* AcRh (P63/mmc): DFT (PBEsol) formation energy -0.63 eV per atom
* TaS2I2 (C2/m): r2SCAN meta-GGA formation energy -0.70 eV per atom
* (10-13) Ca5V4O15 surface (P321): r2SCAN meta-GGA ionization potential 7.24 eV
* ZrPtBe (Pnma): r2SCAN meta-GGA net magnetic moment 0.00 μB per atom
* (010) W3TeSe5 surface (Cmc21): r2SCAN+rVV10 surface energy 1.24 J/m²
* La3WO6Cl3 (P63/m): r2SCAN meta-GGA shear modulus 53 GPa, Young's modulus 134 GPa
* Rb2Cr4O7 (P21/m): r2SCAN meta-GGA volume 12.1 Å³ per atom
* (0001) B2S3 surface (P-6c2): r2SCAN+rVV10 surface energy 0.13 J/m²
* BaPtTe2 (P4/nmm): a learned potential, on a structure that the potential relaxed and DFT didn't volume by a learned potential, on a structure that it relaxed and DFT didn't 30.33 Å³ per atom, formation energy by a learned potential, on a structure that it relaxed and DFT didn't -1.074 eV per atom, energy above rivals by a learned potential, on a structure that it relaxed and DFT didn't 136 meV per atom
* Cu9O8(O2) (P21/c): r2SCAN+U+rVV10 formation energy -0.73 eV per atom
* Y2BeAlBO7 (P21): DD-r2SCANH with spin-orbit coupling theoretical band gap 8.35 eV
* NaCa6GdF16 (Cm): r2SCAN meta-GGA volume 12.4 Å³ per atom
* Ca27Mn4SnO32 (Cmmm): r2SCAN+U bulk modulus 121 GPa
* BaAg2GeS4 (P3121): r2SCAN+rVV10 density 4.78 g/cm³, energy above competing phases 12 meV/atom, cohesive energy 4.04 eV/atom [experiment: BaAg2GeS4 (tetragonal, I-42m): density = 4.898 g/cm³ (calculated from X-ray cell)]
* LiFe7Co16Sn7P (R3m): r2SCAN meta-GGA net magnetic moment 1.38 μB per atom
* K2TeO3 (P-3): r2SCAN+rVV10 volume 19.5 Å³ per atom [experiment: volume = 20.11 Å³/atom (diffraction)]
* Li3Mg5Ti14Si2O32 (P1): r2SCAN+U bulk modulus 148 GPa
* Na2AgTiCl6 (P-31c): r2SCAN meta-GGA (remark: the magnetic order is undecided) largest atomic moment 0.82 μB, magnetisation 0.05 T, lead of parallel spins over the best other order 0.0 meV per magnetic atom
* Hf2NiPt5 (Amm2): r2SCAN meta-GGA volume 15.6 Å³ per atom
* (111) LuNi surface (Pm-3m), non-spin-polarized: r2SCAN meta-GGA surface energy 1.55 J/m²
* Ba3ZnV4(PO4)8 (P1): r2SCAN+U shear modulus 41 GPa, Young's modulus 100 GPa
* AgRh2Se4 (Fd-3m): r2SCAN+rVV10 volume 20.9 Å³ per atom
* SrGa2(SeO3)4 (P-1): DD-RSH-CAM with spin-orbit coupling theoretical band gap 7.36 eV
* WCo2Ru (Cmcm), neutral Co monovacancy (V_Co), in the cobalt-rich limit: r2SCAN meta-GGA formation energy 2.18 eV
* L12 ScPt3 (Pm-3m): MS2 formation energy -1.06 eV per atom [experiment: formation enthalpy = -380 kJ/mol]
* Tb2Ge2O7 (Fd-3m): r2SCAN meta-GGA volume 11.2 Å³ per atom [experiment: Tb2Ge2O7 (P41212): volume = 13.32 Å³/atom (diffraction)]
* W2NiPt3 (Cm): r2SCAN meta-GGA net magnetic moment 0.00 μB per atom
* Ag4Zn4Pt3O12 (R3m): HSE06 hybrid DFT net magnetic moment 0.00 μB per atom
* Li2MgNiAs2 (I-42d): r2SCAN+rVV10 density 3.96 g/cm³, energy above competing phases 205 meV/atom, cohesive energy 3.21 eV/atom
* Zr5Ti7O24 (Pc): r2SCAN meta-GGA net magnetic moment 0.00 μB per atom
* LiTlBa2Mg4W2O8(PO4)4 (C2): GLLB-SC theoretical excess of the least direct gap over the band gap in GLLB-SC 0.03 eV
* GaAl(NH3)Se3 (P21): HSE06 hybrid DFT theoretical band gap 1.91 eV